Computed values

Task: estimate the r2SCAN meta-GGA result for BaSi3O4 (P-62c).
Answer: atomic volume 15.2 Å^3/atom

Q: What does r2SCAN meta-GGA give for SrYPd2 (P4/mmm)?
A: The atomic volume is 23.5 Å^3/atom.

Q: What does r²SCANh give for LiCuMg28Al2O32 (Cmmm)?
A: The atomic volume is 9.1 Å^3/atom.

Q: What does r2SCAN meta-GGA give for Y3BiRu4O14 (R-3m)?
A: The atomic volume is 12.1 Å^3/atom.

Task: estimate the r2SCAN meta-GGA result for NiSi64 (R-3m).
Answer: atomic volume 19.9 Å^3/atom

Experimentally, Gd3NiSi2 (Pnma) has a volume of 22.32 Å³/atom (diffraction).
Q: What does r2SCAN meta-GGA give for Gd3NiSi2 (Pnma)?
A: The atomic volume is 22.4 Å^3/atom.

Q: What does r2SCAN meta-GGA give for Ca3AlTi2Si3O14F (P-1)?
A: The atomic volume is 11.3 Å^3/atom.

Task: estimate the r2SCAN meta-GGA result for WSi15N32 (R-3).
Answer: atomic volume 7.5 Å^3/atom

Task: estimate the r²SCAN+U result for Tb2MnSbO7 (Imma).
Answer: atomic volume 12.3 Å^3/atom

Task: estimate the r2SCAN meta-GGA result for Sr2Bi2S5 (Pnma).
Answer: atomic volume 26.9 Å^3/atom

Q: What does r2SCAN meta-GGA give for Zn3Al2S6 (R3)?
A: The atomic volume is 20.7 Å^3/atom.

Task: estimate the r2SCAN meta-GGA result for LiMgPt2Al2 (P-3m1).
Answer: atomic volume 14.5 Å^3/atom

Task: estimate the r2SCAN meta-GGA result for Ca2AuSn (P4/mmm).
Answer: atomic volume 25.7 Å^3/atom

Task: estimate the r2SCAN meta-GGA result for Ti2SiAsTe2 (P-4m2).
Answer: atomic volume 21.8 Å^3/atom

Q: What does r2SCAN meta-GGA give for HfFeGe (P-62m)?
A: The atomic volume is 15.6 Å^3/atom.

Task: estimate the r2SCAN meta-GGA result for BiMoO4 (P-1).
Answer: atomic volume 13.4 Å^3/atom